When ScInS2 (R3m) is calculated with PET-OMAD-S (machine-learned potential), the volume is 21.5 Å³ per atom.

We ran r2SCAN on AlIn₃N₃P (No. 156) and found that its volume is 16.6 Å³ per atom.

We ran r2SCAN on ScKFr₂I₆ (No. 225) and found that its volume is 48.3 Å³ per atom.

When PtIr₅ (No. 65) ((001)-plane biaxial strain: +1%) is calculated with PBEsol, the volume is 14.4 Å³ per atom.

We ran PBEsol on Ta₄N₃ (No. 139) and found that its volume is 11.6 Å³ per atom.

When TlPbRbBr₆ (No. 149) is calculated with LDA, the volume is 36.2 Å³ per atom.

We ran PBEsol on AlYLu₂O₆ (No. 148) and found that its volume is 12.2 Å³ per atom.

We ran revPBE0 on YNaSeTe (No. 160) and found that its volume is 29.2 Å³ per atom.

We ran r2SCAN on ZrNiCuSi2 (I-4m2) (+2.4% uniaxial strain along [100]) and found that its volume is 14.0 Å³ per atom.

We ran PBEsol on La2Co4Sb3As (Amm2) and found that its volume is 19.0 Å³ per atom.

When CeCoGe3 (I4mm) (+1% uniaxial strain along [100]) is calculated with PBEsol, the volume is 17.5 Å³ per atom. In the lab, unstrained CeCoGe3 (I4mm) shows a volume of 18.34 Å³/atom (diffraction).

When PdPtTe10 (P-1) is calculated with PBEsol, the volume is 28.0 Å³ per atom.

When BiSc₂NaO₆ (No. 146) is calculated with PBEsol, the volume is 12.7 Å³ per atom.

When NbTiY₂Si₂ (No. 115) is calculated with optB88-vdW, the volume is 20.6 Å³ per atom.

When Zn₂CdS₂Se (No. 21) ((001)-plane biaxial strain: +0.5%) is calculated with PET-MAD-S 1.6 (machine-learned potential), the volume is 20.3 Å³ per atom.

We ran r2SCAN on ZnLuPO (No. 166) (-2.4% [11̄00] uniaxial strain) and found that its volume is 15.6 Å³ per atom.

We ran OFR2 on AgSr₂ (No. 58) (under 1 GPa pressure) and found that its volume is 40.1 Å³ per atom.

We ran MACE-MPA-0 (machine-learned potential) on Al₂CuLiO₄ (No. 166) (superlattice with a 2 + 2 repeat) and found that its volume is 10.2 Å³ per atom.

We ran PBEsol on CuW₄ (No. 139) and found that its volume is 14.9 Å³ per atom.

We ran r2SCAN on Ta₃CdB₈ (No. 191) (remark: doubtful) and found that its volume is 10.1 Å³ per atom.

When GaAg₃Ba (No. 107) is calculated with PET-OMAD-S (machine-learned potential), the volume is 23.1 Å³ per atom.

We ran PBEsol on Zn₂AgAu₂Sr (No. 12) and found that its volume is 20.0 Å³ per atom.

When NiAs-type SnPt ((112̄0)-plane biaxial strain: -0.8%) is calculated with PET-OMAD-S (machine-learned potential), the volume is 19.9 Å³ per atom. Experimentally, unstrained SnPt (P63/mmc) has a volume of 19.78 Å³/atom (diffraction).

When AuAsO₄ (No. 82) is calculated with MACE-MPA-0 (machine-learned potential), the volume is 14.7 Å³ per atom.

When Al₅Ga₂As₂Sb₅ (No. 160) (-1.2% [0001] uniaxial strain) is calculated with HSE06, the volume is 27.2 Å³ per atom.

We ran BLYP on PdRb₂F₆ (No. 164) and found that its volume is 18.2 Å³ per atom. Experiment gives PdRb2F6 (Fm-3m) a volume of 17.48 Å³/atom (diffraction).

We ran PET-OMAD-S (machine-learned potential) on zinc hexafluorozirconate (ZnZrF₆) (No. 148) (-0.8% [0001] uniaxial strain) and found that its volume is 16.2 Å³ per atom.

When magnesium telluride (MgTe) (No. 166) (-2% [112̄0] uniaxial strain) is calculated with HSE06+D3, the volume is 32.7 Å³ per atom. In the lab, unstrained MgTe (P63mc) shows a volume of 32.42 Å³/atom (diffraction).

When SrSb (No. 71) is calculated with PET-OMat-S (machine-learned potential), the volume is 40.0 Å³ per atom.

We ran LDA on YSrBa₂ (No. 47) and found that its volume is 42.9 Å³ per atom.

When MoZrHf₂C₄ (No. 47) is calculated with r2SCAN, the volume is 12.0 Å³ per atom.

When zincblende SnGe is calculated with r2SCAN+SOC, the volume is 28.8 Å³ per atom.